{"formula": "Ge1 Si1", "sg": "P3m1", "case": "+2% (0001) biaxial strain", "experiment": "Si0.5Ge0.5 (alloy, amorphous): optical gap = 1.43 eV (film, hydrogenated a-Si,Ge:H, about 50 at.% Ge, magnetron sputtered, Tauc plot)", "xc": "GW (G₀W₀@PBE)", "computed band gap [eV]": 0.63}
{"formula": "C1 N1 Nb1 V1", "sg": "R3m", "case": "ε_biax = -2.4% in the (0001) plane, all other strains zero", "xc": "DFT-PBE", "computed band gap [eV]": 0.00}
{"formula": "S3 Se1 Sn1 W1", "sg": "P3m1", "case": "+2% (0001) biaxial strain", "xc": "r2SCAN+rVV10", "computed band gap [eV]": 0.00}
{"formula": "Ge3 Ni1 Pd5", "sg": "Amm2", "case": "+3.6% [010] uniaxial strain", "xc": "DFT-PBEsol", "computed band gap [eV]": 0.00}
{"formula": "Ba1 Nb2 O6 Sr1", "sg": "Fm-3m", "xc": "DFT-r2SCAN", "computed band gap [eV]": 0.00}
{"formula": "F3 Hg1 Sr1", "sg": "R3c", "xc": "DFT-PBEsol", "computed band gap [eV]": 0.00}
{"formula": "Al3V3N8", "sg": "P-6", "case": "on the lattice of Ga3V3N8", "xc": "DFT-PBEsol", "computed band gap [eV]": 0.00}
{"formula": "Cd5 S1 Se5 Zn1", "sg": "Pm", "case": "+1.2% [010] uniaxial strain", "xc": "HSE06@PBE", "computed band gap [eV]": 1.32}
{"formula": "baddeleyite (zirconium(IV) oxide)", "experiment": "band gap = 5.3 eV", "xc": "HSE06@PBE", "computed band gap [eV]": 5.58}
{"formula": "Hf2VN3", "sg": "P21/m", "case": "spins ferromagnetic", "xc": "HSEsol", "computed band gap [eV]": 0.00}
{"formula": "C4 Ge2 Si5 Sn1", "sg": "Cm", "case": "ε_biax = +2.25% in the (010) plane, all other strains zero", "xc": "DFT-PBEsol", "computed band gap [eV]": 0.00}
{"formula": "Ni1 Pd1 Te4", "sg": "P2/m", "case": "-1.5% (001) biaxial strain", "xc": "PBE+D3(BJ)", "computed band gap [eV]": 0.00}